| Crystal | Symmetry | Method | Remark | Result | measured |
|---|---|---|---|---|---|
| K3AgS2 | Ibam | r2SCAN+rVV10 | - | net magnetic moment 0.00 μB/atom | - |
| BaMn<sub>3</sub>O<sub>4</sub> | Ama2 | r2SCAN+U | - | formation energy -2.13 eV/atom | - |
| Ni(OH)2 | Cm | a study of an altermagnet's splitting in HSE06 (with r2SCAN+U+rVV10's k-mesh correction) | from a coarse k-mesh | mean altermagnetic splitting in HSE06 0.051 eV | - |
| ScCuB<sub>4</sub> | Cmmm | PBE | - | shear modulus 104 GPa; Young's modulus 265 GPa | - |
| orthoferrite YFeO<sub>3</sub> | - | r2SCAN+U | - | shear modulus 90.9 GPa; Young's modulus 236 GPa | - |
| lithium perrhenate | F-43m | r2SCAN | - | shear modulus 6.3 GPa; Young's modulus 17 GPa | - |
| lithium tetrafluoronickelate(II) | Imma | r2SCAN | - | volume 10.1 Å³/atom | - |
| CaNiSi<sub>5</sub> | P4mm | r2SCAN | - | formation energy -0.19 eV/atom | - |
| MnFeP<sub>2</sub>O<sub>7</sub> | Pc | r2SCAN+U | - | density 2.50 g/cm³ | - |
| RaAg2Cu2(CN)6 | Immm | r2SCAN | - | calculated least direct gap 2.54 eV | - |
| Al<sub>2</sub>SiCN<sub>2</sub> | P3m1 | r2SCAN | - | volume 10.4 Å³/atom | - |
| MgZn<sub>2</sub>AlN<sub>3</sub> | P2/m | r2SCAN | - | formation energy -0.67 eV/atom | - |
| ordered BSe<sub>0.5</sub>S<sub>0.5</sub> | R-3m | r2SCAN | - | calculated band gap 2.22 eV | - |
| TlBiO<sub>3</sub> | R-3 | r2SCAN | - | density 7.94 g/cm³; energy above competing phases 138 meV/atom; cohesive energy 3.47 eV/atom | - |
| Tl2Cd3Se4 | P-4m2 | r2SCAN+rVV10 | - | density 6.83 g/cm³; energy above competing phases 34 meV/atom; cohesive energy 2.76 eV/atom | - |
| LiAl<sub>2</sub>SbO<sub>6</sub> | Pmn2<sub>1</sub> | r2SCAN | - | volume 9.7 Å³/atom | - |
| aluminum orthoborate | C2/c | r2SCAN | - | shear modulus 191 GPa; Young's modulus 461 GPa | - |
| EuGaO3 | Pnma | r2SCAN | - | formation energy -2.63 eV/atom | - |
| BaGeTeO<sub>6</sub> | P312 | r2SCANh | - | formation energy -1.96 eV/atom | - |
| sodium tetrathiostannate | P-42<sub>1</sub>c | r2SCAN+rVV10 | - | shear modulus 12 GPa; Young's modulus 32 GPa | - |
| RbB<sub>2</sub>F<sub>7</sub> | C2 | DD-r2SCANH with spin-orbit coupling | - | calculated band gap 15.43 eV | - |
| Nb3Br7 | I4/mmm | HSE06 | - | calculated band gap 0.54 eV | - |
| MgMnS<sub>2</sub> | P-6m2 | r2SCAN+rVV10 | - | largest altermagnetic splitting 0.17 eV; lead of the best altermagnetic order over the best other 0.4 meV per magnetic atom | - |
| URhAl | P-62m | r2SCAN | - | net magnetic moment 0.00 μB/atom | saturation moment per atom = 0.35 μB (single crystal, 2 K, SQUID magnetometry) |
| Ba<sub>2</sub>ZnN<sub>2</sub> | I4/mmm | HSE06 | - | volume 22.5 Å³/atom | volume = 22.51 Å³/atom (diffraction) |
| Pd<sub>6</sub>As<sub>2</sub>Se<sub>11</sub> | P1 | r2SCAN | - | density 5.77 g/cm³; cohesive energy 3.35 eV/atom | - |
| Rb<sub>3</sub>TmS<sub>3</sub> | C2/m | r2SCAN | - | volume 36.1 Å³/atom | - |
| GdPd<sub>3</sub>Te<sub>4</sub> | Pm-3n | r2SCAN | - | largest atomic moment 7.03 μB; magnetisation 0.00 T; size of the spin polarisation at Fermi level 0.0 %; lead of parallel spins over the best other order -4 meV per magnetic atom | - |
| Sc2CoSb2 | Pn-3m | r2SCAN | - | largest atomic moment 1.21 μB; magnetisation 0.00 T; size of the spin polarisation at Fermi level 0.0 %; lead of parallel spins over the best other order -27 meV per magnetic atom | - |
| U<sub>2</sub>Os<sub>6</sub>B | Fm-3m | r2SCAN | - | density 19.87 g/cm³; cohesive energy 7.62 eV/atom; states at Fermi level 0.497 per eV per atom | - |
| manganese(III) hydroxide | P3 | r2SCAN+rVV10 | - | volume 7.4 Å³/atom | - |
| TlNb6Te3S5 | P-6 | r2SCAN | - | net magnetic moment 0.00 μB/atom | - |